Calculated properties

Compound; Symmetry; System; Theory; Volume [Å³ per atom]; expt.
cobalt metal; Fm-3m, cubic; under 20 GPa; EAM (force field); 10.2; Co (Fm-3m) at ambient pressure: volume = 11.13 Å³/atom (diffraction)
TaVSi4; P6222, hexagonal; -; LDA; 13.2; -